[MACE-MPA-0 (machine-learned potential)] LaAlTa2O8 [C2, no. 5]: shear modulus (Hill average) = 53.22 GPa, Young's modulus (Hill average) = 133.7 GPa, Poisson's ratio (Hill average) = 0.256, longitudinal speed of sound in a polycrystal = 4.923 km/s, transverse speed of sound in a polycrystal = 2.819 km/s, elastic Debye temperature = 391.1 K
[PET-MAD-S 1.6 (machine-learned potential)] SrHg2 [P6/mmm, no. 191]: volume = 28.7 Å³/atom [observed: volume = 27.13 Å³/atom (diffraction)]
[PW91] NbP [Fm-3m] (remark: doubtful: it includes the strain energy of another functional's geometry): energy relative to the I41md structure = 377.4 meV/atom
[DFT-PBEsol] KMgAs [P63mc, no. 186]: density = 2.364 g/cm³, mean distance to the nearest neighbour = 2.857 Å, lattice constant a = 4.469 Å, lattice constant c = 11.23 Å, mean distance from the Mg site to its 3 nearest neighbours = 2.596 Å
[DFT-r2SCAN] ordered Si0.5Ge0.5 [P3m1, no. 156], (10-10) plane strained biaxially by +2%: hole mass (harmonic mean over directions) = 0.126 m_e, energy relative to the unstrained cell = 9.986 meV/atom, mean in-plane stress, positive in tension = 3.627 GPa
[DFT-PBE] CdCuF3 [P2/m, no. 10]: volume = 17.4 Å³/atom
[DFT-PBE] MgZn2O3 [P3m1, no. 156]: formation energy = -1.85 eV/atom
[DFT-PBEsol] ordered Ge0.25Si0.75O2 [P2/m, no. 10], -1.6% axial strain in the [100] direction: electron effective mass = 0.46 m_e
[DFT-PBEsol] L12 PdCu3: volume = 12.1 Å³/atom [observed: volume = 12.56 Å³/atom (diffraction)]
[MS2] Pb2HfTiO6 [Pmm2], +1.6% biaxial strain in the (001) plane, other dimensions held (remark: doubtful): hole mass (harmonic mean over directions) = 0.582 m_e
[WC] kagome iron germanide, applied [0001]–[1-100] shear of +2.4%: magnetic moment = 0.64 μB/atom [observed: unstrained FeGe (B20, P213): saturation moment per atom = 0.5 μB (bulk, field-saturated helimagnet)]
[DFT-PBEsol] Tl2SnF6 [P-3m1, no. 164]: shear modulus (Hill average) = 12.43 GPa, Young's modulus (Hill average) = 33.18 GPa, elastic constant C11 = 56.82 GPa, elastic constant C12 = 30.61 GPa, elastic constant C13 = 23.76 GPa
[PET-OMAD-S (machine-learned potential)] Ga3Li [Pm-3m, no. 221], (111) plane strained biaxially by -0.8%: energy relative to the unstrained cell = 0.432 meV/atom, mean in-plane stress, positive in tension = -0.584 GPa
[WC] LaFePS [P4/nmm]: density of states within about 0.2 eV of the Fermi level = 0.556 states/eV per atom
[DFT-PBEsol] ScPtNiSi2 [I4mm, no. 107]: density = 7.872 g/cm³, mean distance to the nearest neighbour = 2.419 Å, lattice constant a = 3.798 Å, lattice constant c = 10.38 Å, mean distance from the Sc site to its 18 nearest neighbours = 3.169 Å
[PBE+D3(BJ)] MoSeTe [R3m, no. 160]: lowest optical phonon at the zone centre (negative if imaginary) = 139.1 cm⁻¹
[DFT-PBE] Li6SiWTe8 [P-42m]: lattice constant a = 6.671 Å, lattice constant c = 13.13 Å, density = 3.623 g/cm³, mean distance to the nearest neighbour = 2.633 Å, shortest distance from Te to its first shell of neighbours = 2.552 Å, longest distance from Te to its first shell of neighbours = 2.862 Å
[MACE-MPA-0 (machine-learned potential)] Ba2CaSn3O9 [Amm2, no. 38]: volume = 14.3 Å³/atom
[DFT-PBEsol] Ga2Se2Te, 2D sheet, constrained to the Sb2Se2Te lattice: density of states at the Fermi level = 0.646 states/eV per atom
[PBE+D3(BJ)] LuBiAl2O6 [Fm-3m, no. 225], at 9 GPa: volume = 9.8 Å³/atom
[DFT-PBE] Ni2WSb [Fm-3m, no. 225]: density = 12.08 g/cm³, mean distance to the nearest neighbour = 2.663 Å, lattice constant a = 6.150 Å, mean distance from the W site to its 8 nearest neighbours = 2.663 Å
[TPSS] SnGe2O6 [C2], +2% biaxial strain in the (010) plane: computed smallest direct gap = 2.720 eV
[mBJ] PZT 50/50 [P4/mmm, no. 123], at 6 GPa (remark: doubtful): electron effective mass = 1.00 m_e
[rVV10] ordered In0.5Ga0.5Se [R3m, no. 160]: shear modulus (Hill average) = 15.99 GPa, Young's modulus (Hill average) = 40.61 GPa, elastic constant C11 = 69.95 GPa, elastic constant C12 = 21.40 GPa, elastic constant C13 = 14.28 GPa, elastic constant C33 = 38.30 GPa